Computed values

MACE-MPA-0 (machine-learned potential) gives ZnCd<sub>2</sub>MgO<sub>4</sub> [R3m] a modulus of rigidity (Hill average) of 25.32 GPa, a Hill Young's modulus E<sub>H</sub> of 70.02 GPa, an elastic modulus C<sub>11</sub> of 139.8 GPa, an elastic modulus C<sub>12</sub> of 71.33 GPa, an elastic modulus C<sub>13</sub> of 73.14 GPa and an elastic modulus C<sub>33</sub> of 190.4 GPa.
PET-OMAD-S (machine-learned potential) gives perovskite AlTi<sub>3</sub>C a modulus of rigidity (Hill average) of 91.84 GPa, a Hill Young's modulus E<sub>H</sub> of 228.5 GPa, an elastic modulus C<sub>11</sub> of 308.2 GPa, an elastic modulus C<sub>12</sub> of 68.88 GPa, an elastic modulus C<sub>44</sub> of 76.86 GPa and a ν<sub>H</sub> of 0.244. Experiment gives it a shear modulus of 83.4 GPa (powder), a Young's modulus of 208.9 GPa (powder) and a Poisson's ratio of 0.25 (powder).
PET-MAD-S 1.6 (machine-learned potential) predicts that CdLiKS<sub>2</sub> [P3m1] has a modulus of rigidity (Hill average) of 20.56 GPa, a Hill Young's modulus E<sub>H</sub> of 52.01 GPa, an elastic modulus C<sub>11</sub> of 66.00 GPa, an elastic modulus C<sub>12</sub> of 25.46 GPa, an elastic modulus C<sub>13</sub> of 22.18 GPa and an elastic modulus C<sub>33</sub> of 60.66 GPa.
SevenNet-l3i5 (machine-learned potential) gives Ta2CO [P-3m1] a modulus of rigidity (Hill average) of 98.13 GPa, a Hill Young's modulus E<sub>H</sub> of 269.6 GPa, an elastic modulus C<sub>11</sub> of 469.2 GPa, an elastic modulus C<sub>12</sub> of 234.9 GPa, an elastic modulus C<sub>13</sub> of 298.3 GPa and an elastic modulus C<sub>33</sub> of 699.8 GPa.
MACE-MPA-0 (machine-learned potential) gives GaPtTiLi [F-43m] a modulus of rigidity (Hill average) of 66.37 GPa, a Hill Young's modulus E<sub>H</sub> of 173.4 GPa, an elastic modulus C<sub>11</sub> of 194.2 GPa, an elastic modulus C<sub>12</sub> of 127.1 GPa, an elastic modulus C<sub>44</sub> of 104.6 GPa and a ν<sub>H</sub> of 0.307.
PBEsol gives SrCa3Ag [Pm-3m] a modulus of rigidity (Hill average) of 10.85 GPa, a Hill Young's modulus E<sub>H</sub> of 27.93 GPa, an elastic modulus C<sub>11</sub> of 43.30 GPa, an elastic modulus C<sub>12</sub> of 11.11 GPa, an elastic modulus C<sub>44</sub> of 8.29 GPa and a directionally averaged bare plasma frequency of 2.986 eV.
PET-OMat-S (machine-learned potential) gives La6Sb2Bi3As [C2] a modulus of rigidity (Hill average) of 26.03 GPa, a Hill Young's modulus E<sub>H</sub> of 66.40 GPa, a highest Γ-point phonon frequency of the simulation cell of 135.8 cm⁻¹, an energy of mixing ΔE<sub>mix</sub> (reference states: La<sub>3</sub>SbAs<sub>2</sub> and La<sub>3</sub>SbBi<sub>2</sub>, both in space group Immm) of 9.082 meV/atom, a ν<sub>H</sub> of 0.275 and a polycrystalline longitudinal elastic wave velocity v<sub>l</sub> of 3.458 km s⁻¹.
MACE-MPA-0 (machine-learned potential) predicts that HgAg<sub>2</sub>GeTe<sub>2</sub>Se<sub>2</sub> [C2] has a modulus of rigidity (Hill average) of 11.10 GPa, a Hill Young's modulus E<sub>H</sub> of 30.14 GPa, a highest Γ-point phonon frequency of the simulation cell of 214.9 cm⁻¹, a ν<sub>H</sub> of 0.357, a polycrystalline longitudinal elastic wave velocity v<sub>l</sub> of 2.851 km s⁻¹ and a transverse acoustic velocity v<sub>T</sub> in polycrystalline form of 1.343 km s⁻¹.
PBEsol gives ordered Mg<sub>0.8</sub>Zn<sub>0.2</sub>Se [R3m] a modulus of rigidity (Hill average) of 16.57 GPa, a Hill Young's modulus E<sub>H</sub> of 44.79 GPa, an elastic modulus C<sub>11</sub> of 77.30 GPa, an elastic modulus C<sub>12</sub> of 38.17 GPa and an elastic modulus C<sub>13</sub> of 33.86 GPa.
PBEsol predicts that AlTlCu<sub>2</sub>S<sub>4</sub> [I-42m] has a modulus of rigidity (Hill average) of 27.84 GPa, a Hill Young's modulus E<sub>H</sub> of 74.54 GPa, an elastic modulus C<sub>11</sub> of 99.01 GPa, an elastic modulus C<sub>12</sub> of 65.98 GPa, an elastic modulus C<sub>13</sub> of 65.91 GPa and an elastic modulus C<sub>33</sub> of 99.94 GPa.
PBEsol gives In<sub>3</sub>AgP<sub>2</sub>Te<sub>2</sub> [P-4m2] a modulus of rigidity (Hill average) of 19.82 GPa, a Hill Young's modulus E<sub>H</sub> of 53.01 GPa, an elastic modulus C<sub>11</sub> of 84.93 GPa, an elastic modulus C<sub>12</sub> of 31.81 GPa, an elastic modulus C<sub>13</sub> of 45.39 GPa and an elastic modulus C<sub>33</sub> of 73.82 GPa.
MACE-MPA-0 (machine-learned potential) gives TaNbW2C2 [P3m1] a modulus of rigidity (Hill average) of 89.22 GPa, a Hill Young's modulus E<sub>H</sub> of 241.6 GPa, an elastic modulus C<sub>11</sub> of 427.4 GPa, an elastic modulus C<sub>12</sub> of 181.1 GPa, an elastic modulus C<sub>13</sub> of 201.2 GPa and an elastic modulus C<sub>33</sub> of 468.1 GPa.
PBEsol predicts that ThNa<sub>2</sub>K<sub>2</sub>S<sub>4</sub> [C2/m] has a modulus of rigidity (Hill average) of 13.45 GPa, a Hill Young's modulus E<sub>H</sub> of 34.45 GPa, a ν<sub>H</sub> of 0.281, a polycrystalline longitudinal elastic wave velocity v<sub>l</sub> of 3.806 km s⁻¹ and a transverse acoustic velocity v<sub>T</sub> in polycrystalline form of 2.102 km s⁻¹.
MACE-MPA-0 (machine-learned potential) gives Zn<sub>2</sub>AgAu<sub>2</sub>Sr [P-3m1] a modulus of rigidity (Hill average) of 22.72 GPa, a Hill Young's modulus E<sub>H</sub> of 60.21 GPa, an elastic modulus C<sub>11</sub> of 106.4 GPa, an elastic modulus C<sub>12</sub> of 56.70 GPa, an elastic modulus C<sub>13</sub> of 37.86 GPa and an elastic modulus C<sub>33</sub> of 64.60 GPa.
PET-OMat-S (machine-learned potential) predicts that HfTiMoZn [P4mm] has a modulus of rigidity (Hill average) of 33.37 GPa, a Hill Young's modulus E<sub>H</sub> of 91.54 GPa, an elastic modulus C<sub>11</sub> of 183.2 GPa, an elastic modulus C<sub>12</sub> of 104.4 GPa, an elastic modulus C<sub>13</sub> of 90.49 GPa and an elastic modulus C<sub>33</sub> of 144.3 GPa.
PBEsol predicts that In2PbICl5 [P1] has a modulus of rigidity (Hill average) of 5.00 GPa, a Hill Young's modulus E<sub>H</sub> of 12.84 GPa, a highest Γ-point phonon frequency of the simulation cell of 256.9 cm⁻¹, an energy of mixing ΔE<sub>mix</sub> (reference states: In<sub>2</sub>PbI<sub>6</sub> and In<sub>2</sub>PbCl<sub>6</sub>, both in space group R3) of 11.13 meV/atom, a ν<sub>H</sub> of 0.283 and a polycrystalline longitudinal elastic wave velocity v<sub>l</sub> of 1.912 km s⁻¹.
Stillinger-Weber (force field) gives Cd<sub>7</sub>Se<sub>3</sub>Te<sub>4</sub> [R3m] a modulus of rigidity (Hill average) of 23.58 GPa, a Hill Young's modulus E<sub>H</sub> of 60.58 GPa, an elastic modulus C<sub>11</sub> of 80.34 GPa, an elastic modulus C<sub>12</sub> of 31.34 GPa, an elastic modulus C<sub>13</sub> of 28.51 GPa and an elastic modulus C<sub>33</sub> of 84.12 GPa.
SevenNet-0 (machine-learned potential) gives Sr3InO [Pm-3m] a modulus of rigidity (Hill average) of 23.18 GPa, a Hill Young's modulus E<sub>H</sub> of 59.84 GPa, an elastic modulus C<sub>11</sub> of 71.66 GPa, an elastic modulus C<sub>12</sub> of 35.63 GPa, an elastic modulus C<sub>44</sub> of 27.44 GPa and a ν<sub>H</sub> of 0.291.
PET-OMat-S (machine-learned potential) gives V6GeSn [Pm-3] a modulus of rigidity (Hill average) of 37.30 GPa, a Hill Young's modulus E<sub>H</sub> of 103.4 GPa, an elastic modulus C<sub>11</sub> of 201.6 GPa, an elastic modulus C<sub>12</sub> of 126.6 GPa, an elastic modulus C<sub>44</sub> of 37.16 GPa and a ν<sub>H</sub> of 0.386.
PET-OMAD-S (machine-learned potential) predicts that Ga<sub>3</sub>Mo<sub>3</sub>Nb<sub>3</sub>TiSc<sub>2</sub> [Cmm2] has a modulus of rigidity (Hill average) of 58.55 GPa, a Hill Young's modulus E<sub>H</sub> of 153.5 GPa, a highest Γ-point phonon frequency of the simulation cell of 271.7 cm⁻¹, an energy of mixing ΔE<sub>mix</sub> (reference states: TiNbMoGa and ScNbMoGa, both in space group P4mm) of 8.202 meV/atom, a ν<sub>H</sub> of 0.310 and a polycrystalline longitudinal elastic wave velocity v<sub>l</sub> of 5.287 km s⁻¹.
Hartree-Fock+SOC gives HgLiAgSiS<sub>4</sub> [I-4] a modulus of rigidity (Hill average) of 20.88 GPa, a Hill Young's modulus E<sub>H</sub> of 54.20 GPa, an elastic modulus C<sub>11</sub> of 71.36 GPa, an elastic modulus C<sub>12</sub> of 43.10 GPa and an elastic modulus C<sub>13</sub> of 30.87 GPa.
PET-OMAD-S (machine-learned potential) predicts that NbHfTiC<sub>3</sub> [Imm2] has a modulus of rigidity (Hill average) of 159.7 GPa, a Hill Young's modulus E<sub>H</sub> of 397.9 GPa, a ν<sub>H</sub> of 0.246, a polycrystalline longitudinal elastic wave velocity v<sub>l</sub> of 7.301 km s⁻¹, a transverse acoustic velocity v<sub>T</sub> in polycrystalline form of 4.237 km s⁻¹ and a Debye temperature Θ<sub>D</sub> from the average sound velocity of 628.3 K.
r²SCAN gives Zn<sub>2</sub>La<sub>3</sub>Ba [P4mm] a modulus of rigidity (Hill average) of 17.66 GPa, a Hill Young's modulus E<sub>H</sub> of 43.68 GPa, an elastic modulus C<sub>11</sub> of 53.89 GPa, an elastic modulus C<sub>12</sub> of 21.91 GPa, an elastic modulus C<sub>13</sub> of 14.07 GPa and an elastic modulus C<sub>33</sub> of 43.86 GPa.
PET-MAD-S 1.6 (machine-learned potential) predicts that CuZnSc<sub>4</sub>Mg<sub>4</sub> [Cmmm] has a modulus of rigidity (Hill average) of 29.09 GPa, a Hill Young's modulus E<sub>H</sub> of 73.39 GPa, a highest Γ-point phonon frequency of the simulation cell of 264.5 cm⁻¹, an energy of mixing ΔE<sub>mix</sub> (reference states: Mg<sub>2</sub>Sc<sub>2</sub>Cu and Mg<sub>2</sub>Sc<sub>2</sub>Zn, both in space group I4/mmm) of 2.672 meV/atom, a ν<sub>H</sub> of 0.262 and a polycrystalline longitudinal elastic wave velocity v<sub>l</sub> of 5.296 km s⁻¹.